First-principles data

Crystal	Space group	System	Functional	Remark	Result	expt.
NbVRu4Zn2	#123	under uniaxial strain of +0.5% in the [110] direction	r2SCAN meta-GGA	-	average lateral strain -0.147 %	-
Au5Ag4Sb	#156	-	revTPSS	-	electronic density of states near the Fermi level (within about 0.2 eV) 0.268 states/eV per atom	-
FeCo8	I4/mmm	-1.6% uniaxial strain along [100]	PET-OMat-S (machine-learned potential)	-	V/N 11 Å³ per atom	-
C18H10S4	#2	at 8 gigapascals	SCC-DFTB+LJ (tight binding)	-	average electron effective mass 0.88 m₀	-
NpAlGa	#191	P6/mmm chemical order, 20% hetero-pairs	PBEsol+SOC	-	calculated E_g 0.0 eV	-
C30H12O4	P-1	-	rVV10	-	calculated E_g 1.4 eV	C30H12O4 (P-1): optical gap 2.2 eV (film, UV-vis absorption onset)
MgTaRh2	P4/mmm	-	vdW-DF	-	calculated E_g 0.0 eV	-
Au4Ag4Sn	#139	-	vdW-DF-cx	doubtful: it includes the strain energy of another functional's geometry	ΔE_f -0.1 eV/atom	-
SnZn5Se2Te4	#156	-	HSE06 hybrid DFT	-	calculated E_g^dir 1.184 eV; harmonic average of the effective mass of holes over crystal directions 0.350 m₀	-
NaLiScSbS4	#10	-	revTPSS	-	average electron effective mass 0.78 m₀	-
Cs2Cu2ZrTe4	#1	-	r2SCAN meta-GGA	doubtful	average electron effective mass 1.52 m₀	-
Pb4Sn3Se2Te5	#160	-	r2SCAN meta-GGA	-	V/N 32 Å³ per atom	-
Hf5Fe	#12	under uniaxial strain of +0.5% in the [001] direction	r2SCAN meta-GGA	-	V/N 20 Å³ per atom	-
Au2CdSiS4	#121	-	DFT (PBEsol)	-	ρ 6.453 g/cm3; mean nearest-neighbor separation 2.282 Å; length of lattice vector a 5.578 Å; average Au-site bond length (4 nearest neighbors) 2.465 Å	-
1T-TiSe2	-	[11-20] axis strained by +1.5%, remaining dimensions unchanged	r²SCAN+D3(BJ)	-	electronic density of states near the Fermi level (within about 0.2 eV) 0.211 states/eV per atom; mean Fermi velocity ⟨v_F⟩ 3.014 10⁵ m/s; total energy per atom referenced to zero strain 1.609 meV/atom; stress along the uniaxial loading direction (positive for tension) 1.790 GPa	-
ScVTa2O8	#3	(001) biaxial strain, ε = -3%	r2SCAN meta-GGA	-	V/N 11 Å³ per atom	-
RbMg4Bi3	#123	-	r²SCAN+D4	without LO-TO splitting	ω_max(Γ) 263 cm⁻¹	-
CaAl2Te4	#97	(110) biaxial strain, ε = +2%	PET-OMAD-S (machine-learned potential)	-	V/N 31 Å³ per atom	-
C9H5N	#2	(001) biaxial strain, ε = +0.75%	LC-ωPBE	-	calculated E_g^dir 9.166 eV	-
In2AlN3	#156	under uniaxial strain of +1% in the [0001] direction	PET-MAD-S 1.6 (machine-learned potential)	-	V/N 14 Å³ per atom	-
SrIrNi	#74	-	PET-OMat-S (machine-learned potential)	-	ΔE_f -0.2 eV/atom	-
Cs2TeCl4Br2	I4/mmm	-	PET-OMAD-S (machine-learned potential)	-	stiffness matrix element C44 6.69 GPa; Poisson's ratio from the Hill-averaged bulk and shear moduli 0.258; longitudinal sound velocity v_l (polycrystalline) 2.139 km s⁻¹; polycrystalline shear wave velocity 1.221 km s⁻¹; θ_D from the mean sound velocity 125.9 K	-
Sn4SiGe3	#160	under uniaxial strain of +0.75% in the [0001] direction	GFN1-xTB (tight binding)	-	total energy per atom referenced to zero strain 0.285 meV/atom; stress along the uniaxial loading direction (positive for tension) 0.570 GPa	-
MnTiBr6	#148	-	DFT (PBEsol)	-	average electron effective mass 0.80 m₀	-
BaPbSn2O6	#38	(001) biaxial strain, ε = +0.5%	DFT (PBEsol)	-	harmonic average of the effective mass of holes over crystal directions 1.325 m₀; total energy per atom referenced to zero strain 0.477 meV/atom; half-trace of the in-plane stress tensor (compression negative) 1.261 GPa	-
CsCoCl3	#194	(0001) biaxial strain, ε = +1.5%	r2SCAN meta-GGA	-	net magnetization 0.6 μB/atom	-
HfNb3O8	#166	-	MS-B86bl	-	electronic density of states near the Fermi level (within about 0.4 eV) 0.795 states/eV per atom	-
BaTiH4	R-3m	-	DFT (PBEsol)	-	stiffness matrix element C33 147.9 GPa; stiffness matrix element C44 41.04 GPa; Poisson's ratio from the Hill-averaged bulk and shear moduli 0.289; longitudinal sound velocity v_l (polycrystalline) 4.664 km s⁻¹; polycrystalline shear wave velocity 2.540 km s⁻¹; θ_D from the mean sound velocity 376.9 K	-
NbMoMgC	#164	-	rev-vdW-DF2	-	electronic density of states near the Fermi level (within about 0.2 eV) 0.653 states/eV per atom	-
AgSc4AlSe8	#111	under uniaxial strain of -1.2% in the [100] direction	HSE06 hybrid DFT	-	V/N 29 Å³ per atom	-
PdNi2	#164	-	DFT (PBEsol)	-	V/N 12 Å³ per atom	-
ScRhCoGe	F-43m	at 15 GPa	LAK	-	electronic density of states near the Fermi level (within about 0.2 eV) 0.276 states/eV per atom; mean Fermi velocity ⟨v_F⟩ 5.266 10⁵ m/s; spin polarization near E_F 85.60 %; maximum spin magnetic moment on a single atom 1.264 μB	-